Computed values

tetragonal NaAlH$_4$ | r²SCAN | average volume per atom 11 Å^3/atom [lab value: volume = 11.92 Å³/atom (diffraction)]
orthorhombic SrSc$_2$S$_4$ (Pnma, #62) | r²SCAN | average volume per atom 22 Å^3/atom [lab value: volume = 21.44 Å³/atom (diffraction)]
monoclinic KNaTiO$_3$ (C2/c, #15) | r²SCAN | average volume per atom 14 Å^3/atom
monoclinic Bi$_2$OS$_2$ (C2/m, #12) | r²SCAN+rVV10 | average volume per atom 23 Å^3/atom